{"formula": "Cu4 Ir1 Ti1", "sg": "F-43m", "xc": "HSE06", "formation energy [eV per atom]": -0.13}
{"formula": "Ca4FeNi2C5", "sg": "C2/m", "case": "+3% biaxial strain in the (001) plane", "xc": "r²SCAN", "remark": "not the ground state", "computed band gap [eV]": 0.00}
{"formula": "orthorhombic MoF6", "case": "+1.5% strain along the [001] axis, no transverse cell relaxation", "xc": "M05-2X", "computed smallest direct gap [eV]": 9.649}
{"formula": "Be2 Br3 I1", "sg": "Cm", "xc": "HSE06+D3", "computed smallest direct gap [eV]": 6.194}
{"formula": "Hf1 Pd9 Sn2", "sg": "P4/mmm", "xc": "PET-MAD-S 1.6 (machine-learned potential)", "elastic constant C44 [GPa]": 68.26, "Poisson's ratio (Hill average)": 0.317, "longitudinal speed of sound in a polycrystal [km/s]": 4.342, "transverse speed of sound in a polycrystal [km/s]": 2.246, "elastic Debye temperature [K]": 297.1}
{"formula": "Ca1 In2 S4", "sg": "I422", "xc": "PBEsol", "volume [Å³ per atom]": 23.6, "experiment": "Ca1 In2 S4 (Fd-3m): volume = 22.33 Å³/atom (diffraction)"}
{"formula": "Ag2InBS4", "sg": "I-4", "xc": "HSE06", "computed smallest direct gap [eV]": 2.450}
{"formula": "Kr", "sg": "Fm-3m", "case": "at 2 gigapascals", "xc": "LDA", "mean electron effective mass [electron masses]": 0.35, "experiment": "Kr (solid, Fm-3m) at ambient pressure: electron mass = 0.5 m_e (from Wannier series of methyl iodide impurity, impurity absorption spectra)"}
{"formula": "γ-MnSe", "xc": "PBEsol", "remark": "not the ground state", "largest spin moment on one atom [μB]": 4.244}
{"formula": "N1 Np1", "sg": "P63/mmc", "xc": "PET-OMat-S (machine-learned potential)", "lowest optical phonon at the zone centre (negative if imaginary) [cm⁻¹]": -33.68}
{"formula": "NbCu2", "sg": "I4/mmm", "xc": "r²SCAN", "bulk modulus [GPa]": 168}
{"formula": "Gd2MoO6", "sg": "I-42m", "xc": "r²SCAN", "remark": "doubtful: it includes the strain energy of another functional's geometry", "formation energy [eV per atom]": -3.11}
{"formula": "V4Pt", "sg": "Fmmm", "case": "at 12 GPa", "xc": "r²SCAN", "elastic Debye temperature [K]": 355.2}
{"formula": "SrNb2O6", "sg": "P-31m", "case": "-2.4% biaxial strain in the (0001) plane, other dimensions held", "xc": "PBEsol", "mean in-plane stress, positive in tension [GPa]": -9.599}
{"formula": "Al1 Ga6 La8 Tl1", "sg": "Fmm2", "xc": "PET-MAD-S 1.6 (machine-learned potential)", "formation energy [eV per atom]": -0.63}
{"formula": "Li1 S1", "sg": "P63/mmc", "case": "+4.5% biaxial (0001) strain at constant perpendicular cell length", "xc": "PBEsol", "mean electron effective mass [electron masses]": 0.68}
{"formula": "Li2 Si1 Zn1", "sg": "F-43m", "xc": "r²SCAN", "volume [Å³ per atom]": 13.5, "experiment": "Li2 Si1 Zn1 (P-3m1): volume = 16.06 Å³/atom (diffraction)"}
{"formula": "K2CoTe2", "sg": "Ibam", "case": "spins ferromagnetic", "xc": "PBEsol", "density of states within about 0.4 eV of the Fermi level [states/eV per atom]": 0.780, "spin polarisation near the Fermi level [%]": -53.97, "largest spin moment on one atom [μB]": 1.979}
{"formula": "B2 Fe2 Pt1", "sg": "P4/mbm", "xc": "PBEsol", "longitudinal speed of sound in a polycrystal [km/s]": 5.849, "transverse speed of sound in a polycrystal [km/s]": 2.915, "elastic Debye temperature [K]": 459.2}
{"formula": "Au1 Pt5", "sg": "Cmmm", "xc": "PBEsol", "volume [Å³ per atom]": 15.3}
{"formula": "CH4N2Te", "sg": "Pnma", "xc": "rVV10", "mean electron effective mass [electron masses]": 1.08}
{"formula": "K1 Li1 Mo1 O4", "sg": "I-4", "xc": "HSE03", "remark": "doubtful", "hole mass (harmonic mean over directions) [m_e]": 5.588}
{"formula": "Cr1 P1 V1", "sg": "P-31m", "xc": "PBEsol", "volume [Å³ per atom]": 13.7}
{"formula": "Mo1 S2 Se2 W1", "sg": "P-6m2", "xc": "PBE0", "computed band gap [eV]": 1.61, "experiment": "Mo1 S2 Se2 W1 (alloy, P63/mmc): optical gap = 1.74 eV (nanostructure, UV-Vis absorbance)"}